Within r2SCAN+rVV10, Na2BaNb4O8 [P63/mmc] is found to have a calculated band gap Eg of 1.01 eV.
Within r²SCAN, MgSi8C8 [R-3m] is found to have a bulk modulus B0 of 206 GPa.
PbAg₂O₂ [C2/c] (temperature: 300, mass of: Ag, mass: 300.0) was studied in Boltzmann equation in r2SCAN, with Ag's mass set to 300, where its wave-like tunneling fraction of the lattice thermal conductivity at 300 K from the Boltzmann transport equation in r2SCAN with the mass of one element altered equals 7.66 %, its four-phonon contribution to the total scattering rate of heat-carrying phonons at 300 K with one element's mass modified (BTE, r2SCAN) equals 23.7 %, its phonon mean free path at 50% cumulative lattice thermal conductivity at 300 K (BTE, r2SCAN, one element's mass changed) equals 8.2 nm, its r2SCAN phonon thermal conductivity in the a direction at 300 K from Boltzmann transport theory with one element's mass artificially altered equals 2.01 W m⁻¹ K⁻¹, its κl,b (300 K, BTE, r2SCAN, mass substitution on one element) equals 1.14 W m⁻¹ K⁻¹ and its c-axis lattice thermal conductivity at 300 K from the Boltzmann transport equation in r2SCAN with the atomic mass of one element altered equals 1.87 W m⁻¹ K⁻¹.
Within r2SCAN+U+rVV10, Mn₃Pb₂Se₃Br₄ [C2/m] is found to have an E_form of -0.99 eV per atom.
MgTi2N3 [Immm] was studied in r²SCAN, where its G equals 196 GPa and its Young modulus equals 466 GPa.
CuLaCsTe₃(130) [Cmcm] was studied in r2SCAN+rVV10, where its E_surf equals 0.35 J/m^2.
BaCr2O4 [Pmmn] was studied in Boltzmann equation in r2SCAN+U, where its κC/(κP + κC) at T = 600 K (r2SCAN+U phonon BTE) equals 7.41 % and its mean relative phonon linewidth at 600 K (BTE, r2SCAN+U) equals 1.85 %.
ordered In₀.₅Ga₀.₅S [Pmn2₁] was studied in r2SCAN+rVV10, where its bulk modulus B0 equals 37 GPa.
pyrite-type PtP₂ [Pa3̄] was studied in r²SCAN, where its cell volume per atom equals 15.6 Å³ per atom. As measured, it has a volume of 15.40 Å³/atom (diffraction).
HgAl2Te4 [I-4] was studied in r2SCAN+rVV10, where its total magnetic moment per atom equals 0.00 Bohr magnetons per atom.
Within r2SCANh, In₂Po₂O₇ [Fd3̄m] is found to have a total magnetic moment per atom of 0.00 Bohr magnetons per atom.
Within r²SCAN, TaCaN₂ [R3̄m] is found to have a phonon-limited resistivity at 300 K along the most conductive direction (r2SCAN) of 53.63 μΩ cm, a resistivity ratio of the least conductive to the most conductive direction at the r2SCAN level of 1.84, a Ziman resistivity ρe-ph at T = 77 K (r²SCAN) of 10.62 μΩ cm, a temperature coefficient of the phonon-limited resistivity at 300 K in r2SCAN of 0.388 % per K, a Drude mean free time of electrons at 300 K from the r2SCAN functional of 2.7 fs and a ħω_p (r²SCAN) of 5.35 eV.